Calculated properties

## monoclinic LiSrBO3 (P21/c)
RPBE results
atomic volume: 12.7 Å³/atom
experiment: volume 11.64 Å³/atom (diffraction)

## NaCl-type lanthanum monosulphide
r²SCAN+rVV10, at 300 K with vibrations results
atomic volume: 25.5 Å³/atom
experiment: volume 24.24 Å³/atom (diffraction)